Compound  Symmetry  System  Functional  Remark  Result  experiment
MoSi  P2_13  Bi(Si) defect, 25% Bi doping  LDA  -  N(E) within ~0.4 eV of EF 0.594 states/eV per atom  -
famatinite Cu3SbS4  -  Pt(Cu) defect (site 1 of 2), substitution level 1/12  r²SCAN  -  N(E) within ~0.4 eV of EF 0.344 states/eV per atom  -
TaSiC2  P63mc  -  RPBE  -  N(E) within ~0.4 eV of EF 0.340 states/eV per atom  -
TiMoS2Se2  P3m1  neutral Se(Mo) defect, calculated in a cell of 24 atoms  rVV10  -  N(E) within ~0.4 eV of EF 0.444 states/eV per atom  -
corundum-type titanium(III) oxide  -  -  PBE  -  N(E) within ~0.4 eV of EF 0.497 states/eV per atom  -
BC2As  Pmm2  neutral H(i) defect, +1% biaxial strain in the (100) plane, 32-atom supercell  PBEsol  doubtful  N(E) within ~0.4 eV of EF 0.098 states/eV per atom  -
Fe5Co2PtNi2  P4mm  -  PBEsol  -  N(E) within ~0.4 eV of EF 0.939 states/eV per atom; near-EF spin polarization -49.21 %; maximum local spin moment 2.734 Bohr magnetons  -
ordered Ga0.5Al0.5P0.5Sb0.5  R3m  at a (0001) biaxial strain of -2.25%, indices referred to the ordered structure's axes  PBEsol  -  N(E) within ~0.4 eV of EF 0.071 states/eV per atom  -
La3Al11  C2/m  neutral V(Al) defect (12-fold site), calculated in a cell of 28 atoms  r²SCAN  -  N(E) within ~0.4 eV of EF 0.321 states/eV per atom  -
Ta2NbC3  I4/mmm  B(C) defect (next to 4 Nb and 2 Ta), substitution level 1/15  PBEsol  -  N(E) within ~0.4 eV of EF 0.306 states/eV per atom  -
ordered Hf0.2Zr0.8  P-6m2  -  LDA  -  N(E) within ~0.4 eV of EF 1.188 states/eV per atom  -
NbMoSe4  P-6m2  Sb(Se) defect (next to 3 Nb), substitution level 1/16  PBE+D3(BJ)  -  N(E) within ~0.4 eV of EF 0.381 states/eV per atom  -
In2GaSb3  P3m1  neutral Li(i) defect, calculated in a cell of 24 atoms  PBE  -  N(E) within ~0.4 eV of EF 0.138 states/eV per atom  -
PdAuAg6  P4/mmm  neutral Pd-on-Au antisite, 32-atom cell  PBEsol  -  N(E) within ~0.4 eV of EF 0.259 states/eV per atom  -
D019 ZrNi3  -  Hf(Zr) defect, 25% Hf doping  AM05  -  N(E) within ~0.4 eV of EF 0.350 states/eV per atom  -
Co2NiSi6  I4/mmm  Pt(Ni) defect, substitution level 1/5  LDA  -  N(E) within ~0.4 eV of EF 0.255 states/eV per atom  -
TiMo3CN3  P3m1  B(N) defect (site 2 of 6), 5.56% B doping  PBE  -  N(E) within ~0.4 eV of EF 0.438 states/eV per atom  -
MnCoSi  Pnma  -  revPBE  -  N(E) within ~0.4 eV of EF 0.779 states/eV per atom; near-EF spin polarization -9.47 %; maximum local spin moment 2.471 Bohr magnetons  ordered moment 2.2 μB (powder, for Mn, neutron diffraction)
TaS2  -  neutral Ta vacancy in a sheet, 36-atom cell  r²SCAN  -  N(E) within ~0.4 eV of EF 0.366 states/eV per atom  -
rock-salt VC  Fm-3m  -  PW91  -  N(E) within ~0.4 eV of EF 0.573 states/eV per atom  -
MoHfS4  P-6m2  -  PBEsol  -  N(E) within ~0.4 eV of EF 0.160 states/eV per atom  -
WRuP2  Pmn2_1  -  PBE  -  N(E) within ~0.4 eV of EF 0.611 states/eV per atom  -
TaCd3  P4/mmm  W(Ta) defect, biaxial ε∥ = +0.5% on (001), doping level 1/8  PBEsol  -  N(E) within ~0.4 eV of EF 0.365 states/eV per atom  -
InGaPSb  R3m  -  LDA  -  N(E) within ~0.4 eV of EF 0.157 states/eV per atom  -